First-principles data

Crystal	Symmetry	Case	Functional	Result	measured
ZrTiS<sub>4</sub>Br<sub>4</sub>	C2	-	r2SCAN+D3(BJ)	calculated band gap 1.28 eV	-
dolomite CaMgC<sub>2</sub>O<sub>6</sub>	R-3	[0001] axis strained uniaxially by +0.5%	PBEsol	lowest optical phonon at the zone centre (negative if imaginary) 149.8 cm⁻¹; mean lattice thermal conductivity at 300 K 6.873 W/(m K); lattice thermal conductivity across the c axis at 300 K 7.290 W/(m K); lattice thermal conductivity along the c axis at 300 K 6.038 W/(m K); mean lattice thermal conductivity at 300 K with a single isotope of each element 6.915 W/(m K)	CaMgC2O6 (R-3): thermal conductivity = 5.1 W/(m K) (polycrystal, 308 K, measured on a machined disk); unstrained CaMgC2O6 (dolomite, R-3): thermal conductivity = 4.7 W/(m K) (single crystal, in the basal plane, 298 K), thermal conductivity = 4.3 W/(m K) (single crystal, along c, 298 K)
Cd<sub>2</sub>HgCu<sub>2</sub>S<sub>5</sub>	R3m	-	r²SCAN	lowest optical phonon at the zone centre (negative if imaginary) 21.46 cm⁻¹	-
4H-SiC	P63mc	at 7.5 GPa	mTASK	calculated smallest direct gap 4.269 eV	SiC (3C, F-43m) at ambient pressure: smallest direct gap = 6.0 eV (298 K)